At the PBE level, Cd3SeTe2 (No. 44) shows a calculated energy gap of 0.4 eV.
According to PBE+D3, ordered In0.5Ga0.5Sb (No. 156) (-1% equibiaxial strain in (0001)) has an elastic strain energy of 1.954 meV/atom and an average of the two in-plane principal stresses (tension taken as positive) of -0.988 GPa.
At the PBEsol level, GeSiN2O (P21) (+1.2% biaxial strain in the (001) plane) shows a unit-cell parameter a of 5.436 angstrom, a b of 5.049 angstrom, a unit-cell edge length c of 5.365 angstrom, a ρ of 3.664 g/cc, an average nearest-neighbor distance of 1.703 angstrom and a minimum first-shell coordination distance d_min of Ge of 1.770 angstrom.
At the HSE06@PBE level, ordered Ge0.5Si2.5N4 (No. 166) shows a calculated energy gap of 3.8 eV.
According to rSCAN, Mg2AgGe (F-43m) has a formation energy of 0.1 eV atom⁻¹.
According to PBE0, FeAgC2O6 (No. 148) (-1% [0001] uniaxial strain) (remark: not the ground state) has a largest atomic spin magnetic moment of 4.122 Bohr magnetons.
According to WC, CuLiO (No. 139) (+3.38% [110]/[001] shear strain) (remark: doubtful) has an electron band mass of 0.62 m₀.
At the SevenNet-l3i5 (machine-learned potential) level, distrontium silicide (Sr2Si) (No. 225) (at the lattice parameters of Ca2Si) shows a VRH shear modulus G of 8.88 GPa, a Young's modulus (Voigt–Reuss–Hill average) of 25.42 GPa, a C11 of 88.41 GPa, a C12 of 48.04 GPa, a C44 of 4.75 GPa and a ν (Hill average) of 0.431.
At the PET-OMat-S (machine-learned potential) level, wurtzite aluminum antimonide (No. 186) shows a B_0 of 47 GPa. As measured, AlSb (F-43m) has a bulk modulus of 59.2 GPa (298 K, adiabatic).
According to MS2, scandium tantalate (ScTaO4) (No. 14) (remark: doubtful: it includes the strain energy of another functional's geometry) has a formation energy of -3.3 eV atom⁻¹.
At the LDA level, WGeSi (No. 8) (+1% equibiaxial strain in (001)) shows a DOS near E_F (about ±0.2 eV) of 0.207 states/eV per atom.
At the CHGNet 0.3.0 (machine-learned potential) level, FePt2Ni (Cmmm) (-1% biaxial strain in the (001) plane) shows an elastic strain energy of 0.918 meV/atom and an average of the two in-plane principal stresses (tension taken as positive) of -0.967 GPa.
According to LDA, stannic oxide (SnO2) (No. 141) (at the lattice parameters of TiO2) has a minimum optical phonon frequency ω_min at the Γ point (imaginary modes negative) of 78.12 cm-1.
At the r2SCAN level, B2 RuV (No. 221) (-1% equibiaxial strain in (001)) shows a DOS near E_F (about ±0.2 eV) of 1.506 states/eV per atom, a mean Fermi velocity ⟨v_F⟩ of 3.180 10⁵ m/s, an elastic strain energy of 2.643 meV/atom and an average of the two in-plane principal stresses (tension taken as positive) of -3.168 GPa.
At the PBEsol level, FeB4 (Pnnm) (-1.6% biaxial strain in the (100) plane) shows a unit-cell parameter a of 4.533 angstrom, a b of 5.181 angstrom, a unit-cell edge length c of 2.942 angstrom, a ρ of 4.762 g/cc, an average nearest-neighbor distance of 1.746 angstrom and a minimum first-shell coordination distance d_min of Fe of 1.981 angstrom. Experimentally, FeB4 (orthorhombic Pnnm) has a = 4.579, b = 5.298, c = 2.999 Å (single crystal X-ray diffraction, on the paper's own axes).
According to MS2, an ultrathin sheet of molybdenum(IV) sulfide (MoS2) (at the lattice parameters of MoSe2) has an electron affinity χ of 5.0 eV.
At the PBE level, AlScYN3 (No. 12) (-1.2% [001] uniaxial strain) shows an electron band mass of 0.30 m₀.
According to PBEsol, a sheet of InGaSe2 (+0.8% uniaxial strain along a shortest lattice vector) has a unit-cell parameter a of 3.892 angstrom, a b of 20.08 angstrom, an average nearest-neighbor distance of 2.517 angstrom, a thickness t measured between outermost atomic centres of 5.276 angstrom, a minimum first-shell coordination distance d_min of Ga of 2.452 angstrom and a longest Ga–neighbour distance in the first coordination sphere of 2.603 angstrom.
At the rVV10 level, SnCdSeTe (R3m) shows a mean atomic volume of 29 Å³/atom.
At the PBEsol level, Sn2Co3Mn3 (No. 99) (+1.5% [100] uniaxial strain) (remark: not the ground state) shows a magnetization M of 1.4 μ_B/atom.
At the rigid-ion Morse (force field) level, calcio-olivine (C2S) (-4.5% equibiaxial strain in (001)) shows an elastic strain energy of 26.09 meV/atom and an average of the two in-plane principal stresses (tension taken as positive) of -7.115 GPa.
According to PET-OMat-S (machine-learned potential), Cs2BaTiS4 (P-3m1) has a C44 of 16.84 GPa.
According to RPBE, Li3SbAs2Cl2 (No. 42) (pressurized to 3 GPa) (remark: doubtful) has a DOS near E_F (about ±0.2 eV) of 0.141 states/eV per atom.
According to PBE, rock-salt scandium phosphide (No. 225) (remark: without LO-TO splitting) has a highest-frequency Γ mode without LO–TO splitting of 302 cm-1.